First-principles data

Task: estimate the PET-OMat-S (machine-learned potential) result for HfGeSi2O8 in Pmmm (remark: without LO-TO splitting).
Answer: highest zone-center phonon frequency 916 cm⁻¹

Q: What does PBEsol give for MgZn3O4 in P-4m2 (+1.5% uniaxial strain along [110]) (remark: without LO-TO splitting)?
A: The highest zone-center phonon frequency is 588 cm⁻¹.

Q: What does PBEsol give for Zr3TiO8 in P-43m (remark: without LO-TO splitting)?
A: The highest zone-center phonon frequency is 725 cm⁻¹.

Task: estimate the LDA result for vanadium disulfide (VS2) in P-3m1 (+3.6% biaxial strain in the (0001) plane) (remark: without LO-TO splitting).
Answer: highest zone-center phonon frequency 412 cm⁻¹
When unstrained VS2 (P-3m1) is measured, the highest zone-centre phonon is 390 cm⁻¹ (powder, 5 K, far-infrared absorption in a CsI pellet).

Task: estimate the PBEsol result for Ti2WVO8 in Cmmm (remark: not the ground state; without LO-TO splitting).
Answer: highest zone-center phonon frequency 738 cm⁻¹

Q: What does SevenNet-0 (machine-learned potential) give for CuBiTe2 in R-3m (remark: without LO-TO splitting)?
A: The highest zone-center phonon frequency is 121 cm⁻¹.

Q: What does PBE give for wurtzite GaN in P63mc (+3% biaxial strain in the (0001) plane, other dimensions held) (remark: without LO-TO splitting)?
A: The highest zone-center phonon frequency is 619 cm⁻¹.
When unstrained GaN (P63mc) is measured, the highest zone-centre phonon is 692 cm⁻¹ (300 K, inelastic x-ray scattering).

Q: What does PBEsol give for InAlN2 in R-3m (+1% biaxial strain in the (0001) plane, other dimensions held) (remark: without LO-TO splitting)?
A: The highest zone-center phonon frequency is 590 cm⁻¹.

Q: What does PBE+D3(BJ) give for SnPtTe4 in C2/m (remark: without LO-TO splitting)?
A: The highest zone-center phonon frequency is 162 cm⁻¹.

Q: What does PBE+D3(BJ) give for AlBNSb in P-6m2 (remark: doubtful; without LO-TO splitting)?
A: The highest zone-center phonon frequency is 931 cm⁻¹.

Task: estimate the PBE result for Li2Be2CS in P4mm (remark: without LO-TO splitting).
Answer: highest zone-center phonon frequency 701 cm⁻¹

Task: estimate the PBEsol result for HfZr2TiO8 in C2/m (remark: without LO-TO splitting).
Answer: highest zone-center phonon frequency 786 cm⁻¹